Calculated properties

When MnO₄Pt (Fdd2) is calculated with r²SCAN, the ΔHf is -1.30 eV/atom. We ran GGA-PBE on BSc₃Sn (Pm-3m) and found that its bulk modulus B0 is 83 GPa. We ran r2SCANh on M'-YTaO4 (P2/c) and found that its calculated bandgap is 5.49 eV. Experiment gives it a band gap of 5.1 eV (powder, absorption edge and luminescence excitation). We ran r²SCAN on AsOsTe (P2₁/c) and found that its average volume per atom is 20.1 Å³ per atom. We ran r²SCAN on CuFeSe2 (I-42d) and found that its maximum local magnetic moment is 3.43 Bohr magnetons, its volume magnetization μ0M is 0.00 T and its energy by which FM order is favored over the best competing order is -344 meV per magnetic atom. We ran r²SCAN on EuOs₄P₄Sr (P4/mmm) and found that its ΔHf is -0.77 eV/atom. We ran r²SCAN on MnPtAl (P63/mmc) and found that its maximum local magnetic moment is 3.96 Bohr magnetons, its volume magnetization μ0M is 1.05 T, its magnitude of the spin polarisation P at the Fermi energy is 1 % and its energy by which FM order is favored over the best competing order is 5 meV per magnetic atom. When KMn3O6 (Cmcm) is calculated with r²SCAN, the maximum local magnetic moment is 3.19 Bohr magnetons, the volume magnetization μ0M is 0.00 T and the energy by which FM order is favored over the best competing order is -39 meV per magnetic atom. When Ru2Al3 (P-3m1) is calculated with r²SCAN, the bulk modulus B0 is 161 GPa. We ran r²SCAN on Ba3Nb2O8 (C2/m) and found that its average volume per atom is 16.2 Å³ per atom. Measurements on Ba3Nb2O8 (R-3m) find a volume of 17.29 Å³/atom (diffraction). When YFe2Rh3Sb3 (Imm2) is calculated with r²SCAN, the calculated bandgap is 0.00 eV. When Co₂Ga₂S₅ (C2) (element: Co) is calculated with r2SCAN+U (U by linear response), the r2SCAN+U band gap (on-site term only, from r2SCAN linear response) is 3.02 eV. When AlGaO₃ (R3c) is calculated with r²SCAN, the bulk modulus B0 is 244 GPa. We ran r²SCAN on BMgRe (Fddd) and found that its net spin moment is 0.00 μB per atom. When In₂Rb₂Tl (I4/mmm) is calculated with r2SCAN+rVV10, the bulk modulus B0 is 21 GPa. We ran r²SCAN on CdSe₄Ti₂ (Fd-3m) and found that its density ρ is 5.23 g/cm3, its decomposition energy ΔEd (compound minus competing phases) is 49 meV/atom, its atomisation energy per atom is 4.08 eV/atom and its electronic DOS g(EF) is 0.53 per eV per atom.